Simulation summary

Ru2AsSi [Fm-3m] by SevenNet-l3i5 (machine-learned potential) -> longitudinal wave velocity of the polycrystalline aggregate 5.010 km s⁻¹, polycrystalline transverse sound velocity 1.336 km s⁻¹, Debye temperature (elastic) 190.6 K
defect chalcopyrite HgAl2S4, lattice parameters set to HgGa2S4 values by SCAN -> conduction-band effective mass 0.28 m_0
NbTaGa6 [C2/m] by PBE -> density of states within about 0.2 eV of the Fermi energy 0.182 states/eV per atom
W2CoAl5 intermetallic [P4/mmm], under uniaxial strain of +1% in the [100] direction by PW91 -> density of states within about 0.2 eV of the Fermi energy 0.413 states/eV per atom, near-E_F spin polarization -53.78 %, highest spin moment of any atom 1.243 Bohr magnetons, ΔE vs. the undeformed cell 0.679 meV per atom, σ (uniaxial, tension positive) 1.501 GPa
HoMnRh [Pnma] by PBE -> cell parameter a 7.006 Å, b 4.008 Å, unit-cell edge length c 8.116 Å
TiGeO4 [Pnc2], lattice parameters set to SnGeO4 values by r2SCAN -> theoretical lowest direct bandgap 2.761 eV
MgZnSe2 (magnesium zinc selenide) [P63mc] by LDA -> V/N 23.8 Å³ per atom
B4PN3 [P-43m] by WC -> directionally averaged hole effective mass (harmonic mean) 0.419 m_0
HgBiSe2S, nanosheet by PBEsol -> directionally averaged hole effective mass (harmonic mean) 1.885 m_0
alpha-LiH2N, under +2.25% shear between [001] and [110] by PBE+D3(BJ) -> conduction-band effective mass 0.56 m_0
Zr2TaNb2N5 (zirconium tantalum niobium nitride) [Imm2] by PBE -> ΔE_f -1.28 eV per atom
TaNbC2 (tantalum niobium carbide) [R-3m] by PBE -> density of states within about 0.2 eV of the Fermi energy 0.322 states/eV per atom, Fermi-surface average of v_F 7.694 10⁵ m/s
CsLaNb2O7 [P4/mmm], +1.5% uniaxial strain along [001] by PBEsol -> ΔE vs. the undeformed cell 0.660 meV per atom, σ (uniaxial, tension positive) 1.079 GPa
Ta2NbSi6 [C222], +1.5% biaxial strain in the (001) plane by r2SCAN -> density of states within about 0.2 eV of the Fermi energy 0.322 states/eV per atom, ΔE vs. the undeformed cell 8.243 meV per atom, average in-plane normal stress (+ tensile, − compressive) 5.969 GPa
PdAu intermetallic [R-3m] by PBE -> density of states within about 0.2 eV of the Fermi energy 0.652 states/eV per atom, Fermi-surface average of v_F 5.052 10⁵ m/s
cubic perovskite KMgF3 [Pm-3m], +1% biaxial strain in the (110) plane, other dimensions held by PBE -> lowest Γ-point phonon frequency excluding acoustic modes (imaginary reported as negative) 133.4 cm-1, ⟨ε_∞⟩ 2.042, static refractive index n(0) averaged over directions 1.429 [observed: unstrained KMgF3 (Pm-3m): electronic permittivity 1.85 (single crystal, infrared reflectivity at room temperature), refractive index 1.392 (at 589 nm)]
GaAl7N8 (gallium aluminum nitride) [Cm] by PBEsol -> ΔE_f -1.41 eV per atom
InAl2AsSb2 [Cm] by PBEsol -> V/N 28.5 Å³ per atom
hafnium germanate (HfGeO4) [Cmmm] by WC (remark: without LO-TO splitting) -> highest-frequency Γ mode without LO–TO splitting 790 cm-1
indium germanate (In2Ge2O7) [Fd-3m], +3.6% biaxial (001) strain at constant perpendicular cell length by HSE06@PBE -> theoretical E_g 2.19 eV [observed: unstrained In2Ge2O7 (C2/m): band gap 4.43 eV]
MgAl2CGe [P3m1], under an applied pressure of 3 GPa by r2SCAN -> cell parameter a 3.715 Å, unit-cell edge length c 6.209 Å, theoretical density 3.646 g/cc, average nearest-neighbour interatomic distance 2.259 Å, shortest C nearest-neighbour distance 2.052 Å, distance from C to its farthest first-shell neighbor 2.172 Å
In5Ga3Se6S2 [P3m1] by PBE+D3(BJ) -> cell parameter a 3.891 Å, unit-cell edge length c 32.68 Å, theoretical density 5.120 g/cc, average nearest-neighbour interatomic distance 2.555 Å, shortest Ga nearest-neighbour distance 2.451 Å, distance from Ga to its farthest first-shell neighbor 2.623 Å
CaGa2 intermetallic [R-3m], lattice parameters set to CaSi2 values by PBEsol -> resistivity–mean free path product in the basal plane 8.268 10⁻¹⁶ Ω m², ρλ along the c-axis 17.37 10⁻¹⁶ Ω m²
CrTiHfN3 [P3m1], -2% biaxial strain in the (0001) plane by PBE -> ε_⊥ (normal to the (0001) plane) 1.728 %